DFT results

ordered W₀.₅Mo₀.₅ [Cmmm], +1.5% uniaxial strain along [001] by DFT-PBEsol → density of states within about 0.2 eV of the Fermi level 0.527 states/eV per atom, mean Fermi velocity 8.043 10⁵ m/s, uniaxial stress, positive in tension 5.040 GPa
O4 Sn1 Ti3 [Imm2] by DFT (r2SCAN) → density of states within about 0.2 eV of the Fermi level 0.466 states/eV per atom
rock-salt ScBi [Fm3̄m] by rev-vdW-DF2 → density of states within about 0.2 eV of the Fermi level 0.199 states/eV per atom, mean Fermi velocity 6.185 10⁵ m/s
MnFe4Co5 [P2/m] by r2SCAN+rVV10 → density of states within about 0.2 eV of the Fermi level 0.861 states/eV per atom, spin polarisation near the Fermi level -59.33 %, largest spin moment on one atom 2.897 μB
Ni [Fm3̄m] by TPSS → density of states within about 0.2 eV of the Fermi level 1.556 states/eV per atom, mean Fermi velocity 2.951 10⁵ m/s, spin polarisation near the Fermi level -79.26 %, largest spin moment on one atom 0.651 μB; vs lab value: ordered moment 0.6 μB (fcc, for Ni, 0 K, neutron diffraction)
S2 Se2 Ti1 W1 [P3m1] by rev-vdW-DF2 → density of states within about 0.2 eV of the Fermi level 0.324 states/eV per atom
AuVO2 [R-3m], +2.25% uniaxial strain along [0001], other dimensions held by PBE+D3(BJ) → density of states within about 0.2 eV of the Fermi level 0.397 states/eV per atom, mean Fermi velocity 3.121 10⁵ m/s, spin polarisation near the Fermi level 76.07 %, largest spin moment on one atom 0.968 μB, energy relative to the unstrained cell 0.599 meV/atom, uniaxial stress, positive in tension 0.963 GPa
Cu3 La1 Pt2 [P6/mmm], +1.6% uniaxial strain along [1-100] by vdW-DF2 → density of states within about 0.2 eV of the Fermi level 0.271 states/eV per atom
ordered Hf₀.₅Zr₀.₅TaSi₂ [Pmm2], +3% biaxial strain in the (001) plane, other dimensions held by SCAN → density of states within about 0.2 eV of the Fermi level 0.400 states/eV per atom
C1 Hf1 N1 V1 [R3m] by DFT-PBEsol → density of states within about 0.2 eV of the Fermi level 0.439 states/eV per atom, mean Fermi velocity 4.087 10⁵ m/s
Ti2MoFe [P2/m] by DFT-PBEsol → density of states within about 0.2 eV of the Fermi level 1.090 states/eV per atom, mean Fermi velocity 3.198 10⁵ m/s, largest spin moment on one atom 0.000 μB, spin polarisation near the Fermi level -2.07 %
breithauptite (NiSb) [P63/mmc] by AM05 → density of states within about 0.2 eV of the Fermi level 0.549 states/eV per atom, mean Fermi velocity 5.940 10⁵ m/s
TcN [Fm-3m] by AM05 → density of states within about 0.2 eV of the Fermi level 1.043 states/eV per atom, mean Fermi velocity 4.137 10⁵ m/s
S2 Ta1, isolated sheet by LDA (VWN) → density of states within about 0.2 eV of the Fermi level 0.768 states/eV per atom
Mn1 Zn1 [Pm3̄m] by DFT-PBE → density of states within about 0.2 eV of the Fermi level 0.493 states/eV per atom, mean Fermi velocity 2.889 10⁵ m/s, spin polarisation near the Fermi level -52.60 %, largest spin moment on one atom 2.727 μB; vs lab value: Mn0.50Zn0.50 (alloy, β1, CsCl type, Pm-3m): ordered moment 3.4 μB (for Mn, canted, total Mn moment, neutron diffraction)
C1 Ge3 Si3 Sn1 [Pm], +2% biaxial strain in the (001) plane by SCAN → density of states within about 0.2 eV of the Fermi level 0.113 states/eV per atom
Bi3 Ga2 In2 Sb1 [Pm] by DFT-PBEsol (remark: doubtful: the k-mesh, or the interpolation on it, may be too coarse) → density of states within about 0.2 eV of the Fermi level 0.253 states/eV per atom
CePtSi2 [Cmcm], +1% biaxial strain in the (100) plane by DFT-PBE (remark: doubtful) → density of states within about 0.2 eV of the Fermi level 1.492 states/eV per atom
Ba2 Fe1 Nb1 O6 [P4/mmm] by DFT (LDA) → density of states within about 0.2 eV of the Fermi level 0.256 states/eV per atom, spin polarisation near the Fermi level -42.59 %, largest spin moment on one atom 3.092 μB
GeSnSbCl [Amm2] by DFT (LDA) → density of states within about 0.2 eV of the Fermi level 0.460 states/eV per atom, mean Fermi velocity 6.264 10⁵ m/s
Hg1 Lu1 Sn1 [F4̄3m] by DFT-PBEsol → density of states within about 0.2 eV of the Fermi level 0.604 states/eV per atom, mean Fermi velocity 6.093 10⁵ m/s, shear modulus (Hill average) 2.14 GPa, Young's modulus (Hill average) 6.35 GPa, elastic constant C11 68.91 GPa, elastic constant C12 61.74 GPa
Mo1 N2 Ti1 [P3m1], -3% biaxial strain in the (0001) plane by DFT-PBE → density of states within about 0.2 eV of the Fermi level 0.491 states/eV per atom, largest spin moment on one atom 0.000 μB, energy relative to the unstrained cell 37.33 meV/atom, mean in-plane stress, positive in tension -21.05 GPa
Ru1 Ti1 [P4/nmm] by DFT-PBE → density of states within about 0.2 eV of the Fermi level 0.817 states/eV per atom, mean Fermi velocity 3.258 10⁵ m/s
Hg1 Pt3 [Pm3̄m], +1.6% biaxial strain in the (111) plane, other dimensions held by DFT (LDA) → density of states within about 0.2 eV of the Fermi level 0.971 states/eV per atom, mean Fermi velocity 3.938 10⁵ m/s, energy relative to the unstrained cell 13.03 meV/atom, mean in-plane stress, positive in tension 7.680 GPa
Al2 Co1 Ru1 [P4/mmm], -1.6% biaxial strain in the (001) plane by DFT-PBEsol → density of states within about 0.2 eV of the Fermi level 0.536 states/eV per atom, mean Fermi velocity 4.102 10⁵ m/s, energy relative to the unstrained cell 7.128 meV/atom, mean in-plane stress, positive in tension -5.636 GPa
SrFe2HfO6 [Imm2] by DFT-PBEsol (remark: not the ground state) → density of states within about 0.2 eV of the Fermi level 0.527 states/eV per atom, spin polarisation near the Fermi level -75.19 %, largest spin moment on one atom 2.385 μB
ordered ReS₁.₅Se₀.₅, isolated sheet by PBEsol+SOC → density of states within about 0.2 eV of the Fermi level 0.238 states/eV per atom
Al2 Mo1 Ti1 [Pmmm], at 3 GPa by DFT-PBEsol → density of states within about 0.2 eV of the Fermi level 0.557 states/eV per atom
Zr₂CS MAX phase by optB86b-vdW → density of states within about 0.2 eV of the Fermi level 0.196 states/eV per atom
As2 Pb1 Si1 [P3m1] by PBE+D3(BJ) → density of states within about 0.2 eV of the Fermi level 0.130 states/eV per atom
awaruite (Ni₃Fe), +1% biaxial strain in the (001) plane by LAK → density of states within about 0.2 eV of the Fermi level 0.515 states/eV per atom, mean Fermi velocity 3.979 10⁵ m/s, spin polarisation near the Fermi level -52.10 %, largest spin moment on one atom 3.334 μB, energy relative to the unstrained cell 1.847 meV/atom, mean in-plane stress, positive in tension 2.145 GPa; vs lab value: unstrained Ni3Fe (Pm-3m): ordered moment 2.97 μB (for Fe, neutron diffraction)
Co1 Cu2 Ni1 [Pmm2], +0.5% uniaxial strain along [001] by DFT (LDA) → density of states within about 0.2 eV of the Fermi level 1.103 states/eV per atom, mean Fermi velocity 2.400 10⁵ m/s, spin polarisation near the Fermi level -64.26 %, largest spin moment on one atom 1.644 μB